Calculated properties

CaAuAl (P-62m, No. 189) was studied in HSE, where its volume per atom equals 22 Å³/atom.
Ag2InBS4 (I-4, No. 82) (+2% biaxial strain in the (001) plane) was studied in GGA-PBEsol, where its volume per atom equals 20 Å³/atom.
Within AM05, LiSb3O4Cl2 (Amm2) (+2% biaxial strain in the (100) plane) is found to have a volume per atom of 17 Å³/atom.
Mg2HgZn2Se5 (R3m, No. 160) was studied in PET-OMat-S+D3(BJ) (machine-learned potential), where its volume per atom equals 25 Å³/atom.
Experiment gives unstrained ZnSe (F-43m) a volume of 22.76 Å³/atom (diffraction). zinc blende ZnSe (+2.25% uniaxial strain along [110]) was studied in LDA+U, where its volume per atom equals 21 Å³/atom.
YHBr2 (P6_3/mmc, No. 194) was studied in PET-OMAD-S+D3(BJ) (machine-learned potential), where its volume per atom equals 20 Å³/atom.
GaB3PAs3 (Cm, No. 8) was studied in PET-OMat-S (machine-learned potential), where its volume per atom equals 15 Å³/atom.
Ni2S (Cmcm, No. 63) was studied in rVV10, where its volume per atom equals 15 Å³/atom.